At the B3LYP level, a neutral tellurium monovacancy (site 4 of 9) in InSb₅Te₉ in P3m1 (45-atom cell) shows a calculated largest gap near E_F of 0.615 eV and a calculated ε(lowest unoccupied) − ε(highest occupied) of 0.615 eV. At the r²SCAN+D3(BJ) level, a gallium substitutional on zinc (site 1 of 2) in Sn₃ZnO₄ in Amm2 (1 in 4) shows a calculated largest gap near E_F of 0.545 eV and a calculated ε(lowest unoccupied) − ε(highest occupied) of 0.545 eV. At the HSE06 level, a neutral platinum monovacancy in K₂PtAs₂ in C2/c (30-atom cell) shows a calculated largest gap near E_F of 1.493 eV and a calculated ε(lowest unoccupied) − ε(highest occupied) of 1.493 eV. According to HSE06+D3(BJ), a tellurium substitutional on sulfur (site 2 of 3) in TiS₃ in P2₁/m (1 in 24) has a calculated largest gap near E_F of 1.116 eV and a calculated ε(lowest unoccupied) − ε(highest occupied) of 1.116 eV. In the lab, undoped TiS3 (P21/m) shows a band gap of 1.3 eV. According to r2SCAN, Sn substituting for Si in stannite Cu2ZnSiTe4 in I-42m (1 in 4) has a calculated largest gap near E_F of 0.284 eV and a calculated ε(lowest unoccupied) − ε(highest occupied) of 0.284 eV. When undoped Cu2ZnSiTe4 (tetragonal, I-42m) is measured, the band gap is 1.47 eV. At the mBEEF level, P substituting for N (next to 1 C) in MnC4N6 in P42/mnm (1 in 24) (remark: not the ground state) shows a calculated largest gap near E_F of 2.846 eV and a calculated ε(lowest unoccupied) − ε(highest occupied) of 2.846 eV. At the HLE16 level, BaCu3InS4 in Ama2 shows a calculated largest gap near E_F of 1.992 eV and a calculated ε(lowest unoccupied) − ε(highest occupied) of 1.992 eV. In experiments on BaCu3InS4 (Ama2), the band gap is 2.02 eV (UV-vis diffuse reflectance). At the HSE06 level, an oxygen substitutional on chlorine (6-fold site) in Tl₅Cl₃Br₂ in C2/m (16.7% O) shows a calculated largest gap near E_F of 1.659 eV, a calculated ε(lowest unoccupied) − ε(highest occupied) of 1.298 eV, a cell spin magnetic moment of 1 μB and a highest spin moment of any atom of 0.548 μB.